Simulation summary

- AlGaIn2As4 (P3m1): HSE06 hybrid DFT theoretical band gap 0.51 eV
- fcc silver: DFT-LDA density of states within about 0.2 eV of the Fermi level 0.256 states/eV per atom, mean Fermi velocity 14.37 10⁵ m/s, shear modulus (Hill average) 39.65 GPa, Young's modulus (Hill average) 108.6 GPa, elastic constant C11 167.4 GPa, elastic constant C12 125.1 GPa; vs expt.: shear modulus 30 GPa (fcc), Young's modulus 76 GPa (fcc, annealed), C11 122 GPa (cubic, 298 K), C12 93.67 GPa (single crystal, 293 K, adiabatic)
- AlCuAs2P2 (C2), biaxially strained by -1% in the (001) plane: DFT (PBEsol) volume 18.3 Å³ per atom
- ZnSiS3 (Cc), [001] axis strained uniaxially by +3%: SevenNet-l3i5 (machine-learned potential) energy relative to the unstrained cell 3.909 meV/atom, uniaxial stress, positive in tension 1.960 GPa
- PtNa2O2 (Immm), [001] axis strained uniaxially by +1%: rev-vdW-DF2 volume 13.9 Å³ per atom; vs expt.: unstrained PtNa2O2 (Immm): volume 13.71 Å³/atom (diffraction)
- CrW2O9 (Cmmm): MACE-MPA-0 (machine-learned potential) lowest optical phonon at the zone centre (negative if imaginary) -464.4 cm⁻¹
- TiZrSr2O6 (I4/m), +3% biaxial strain in (110), no Poisson relaxation: rigid-ion Morse (force field) energy relative to the unstrained cell 25.73 meV/atom, mean in-plane stress, positive in tension 9.556 GPa
- Ti3LiS6 (P-3m1), +3% biaxial strain in (0001), no Poisson relaxation: PBE+D3(BJ) mean distance to the nearest neighbour 2.451 Å, shortest distance from Li to its first shell of neighbours 2.540 Å, longest distance from Li to its first shell of neighbours 2.540 Å
- aktashite (Hg3Cu6As4S12), [0001] axis strained uniaxially by -2%: DFT (PBEsol) volume 19.7 Å³ per atom; vs expt.: unstrained Hg3Cu6As4S12 (R3): volume 20.31 Å³/atom (diffraction)
- SnSSe, freestanding sheet, under an in-plane biaxial strain of -2%: CHGNet 0.3.0 (machine-learned potential) (remark: without LO-TO splitting) highest zone-center phonon 258 cm⁻¹
- Cs6OI4 (R-3c): rev-vdW-DF2 electron effective mass 0.34 electron masses
- Sc2I3Br3 (R3): PBE+D3(BJ) density 4.377 g/cm³, mean distance to the nearest neighbour 2.738 Å, lattice constant a 6.918 Å, lattice constant c 19.51 Å, mean distance from the I site to its 2 nearest neighbours 2.865 Å
- PbSc2Se4 (Pnma), with the lattice vectors of Sc2PbS4: DFT (PBE) mean distance to the nearest neighbour 2.667 Å, mean distance from the Se site to its 3 nearest neighbours 2.628 Å
- Al3GaSc2N6 (P3m1): DFT-LDA electron effective mass 0.47 electron masses
- IGZO (R3m), biaxially strained by -0.8% in the (0001) plane: DFT (PBE) (remark: doubtful) hole mass (harmonic mean over directions) 1.009 m_e
- indium monosulfide (P63/mmc), initially NiAs-type: PBE+D3(BJ) formation energy -0.49 eV per atom; vs expt.: InS (Pnnm): formation enthalpy -138.1 kJ/mol (298.15 K)
- PbZnO2, freestanding sheet: DFT (PBE) (remark: doubtful) electron affinity 2.18 eV
- vacancy-ordered double perovskite cesium hexachlorostannate (Fm-3m): vdW-DF-cx volume 31.0 Å³ per atom; vs expt.: volume 30.97 Å³/atom (diffraction)
- Sn4GeS3Te2 (R3m): DFT (PBE) formation energy -0.29 eV per atom
- TaCuO3 (R-3c): DFT (PBEsol) volume 10.9 Å³ per atom
- Zr3GeO8 (I-42m), biaxially strained by +1.6% in the (001) plane: HSE06@PBE theoretical smallest direct gap 5.942 eV
- Sn2CuAg2Ni3 (Pmm2): DFT-LDA density of states within about 0.2 eV of the Fermi level 0.502 states/eV per atom
- FeRuSi4 (R-3m): MACE-MPA-0 (machine-learned potential) formation energy -0.28 eV per atom
- cubic lutetium dihydride: PET-MAD-S 1.6 (machine-learned potential) bulk modulus 91 GPa